Calculated properties

Compound & Space group & Case & experiment & Functional & Remark & Result \\
\hline
Y2Al2GeSi & C2/m, #12 & - & - & PBE & - & lattice parameter a 15.50 angstrom; unit cell dimension b 4.036 angstrom; cell length c 10.40 angstrom; mass density 4.576 g/cm³; mean nearest-neighbor separation 2.769 angstrom; conventional unit cell angle β 132.1 deg \\
CdI2-type hafnium(IV) sulfide & - & +2.25% shear strain between [1-100] and [0001] & unstrained HfS2 (P-3m1): band gap 1.96 eV & LDA & - & calculated electronic band gap 0.74 eV \\
HgMg2STe2 & P3m1, #156 & - & - & PBEsol & - & average volume per atom 29.9 Å3/atom \\
Ga3ScO6 & R32, #155 & - & - & PBE & doubtful: it includes the strain energy of another functional's geometry & heat of formation -2.22 eV atom⁻¹ \\
CsInClBr & P4mm & - & - & vdW-DF-cx & - & average volume per atom 32.1 Å3/atom \\
Sr3HfTiO7 & I4mm, #107 & +2.4% biaxial strain in the (001) plane & - & PBE0 & - & calculated electronic band gap 3.99 eV \\
YSc4InN6 & Cm, #8 & +2% biaxial strain in the (100) plane & - & r²SCAN & - & average in-plane stress (tensile positive) 6.679 GPa \\
RuCoPt2Si8 & P2/m & - & - & LDA & - & heat of formation -0.52 eV atom⁻¹ \\
strontium acetylide-I & - & -3% uniaxial strain along [110] & unstrained SrC2 (I4/mmm): volume 19.09 Å³/atom (diffraction) & r²SCAN & - & average volume per atom 18.7 Å3/atom \\
AgCuO2 & C2/m, #12 & -2% biaxial strain in the (001) plane & AgCuO2 (C2/m): a = 6.076, b = 2.809, c = 5.873 Å (neutron powder diffraction, on the paper's own axes) & PBE & doubtful & lattice parameter a 6.432 angstrom \\
ZnZrCSe & P3m1, #156 & - & - & PBE & doubtful & hole effective mass (harmonic mean over directions) 1.430 m₀ \\
Sn4S7Se & R3m, #160 & - & - & PBE & - & lattice parameter a 7.533 angstrom; cell length c 18.23 angstrom; mass density 4.328 g/cm³; mean nearest-neighbor separation 2.612 angstrom; shortest center-to-vertex distance in the Sn coordination polyhedron 2.601 angstrom; maximum first-shell bond length around tin 2.721 angstrom \\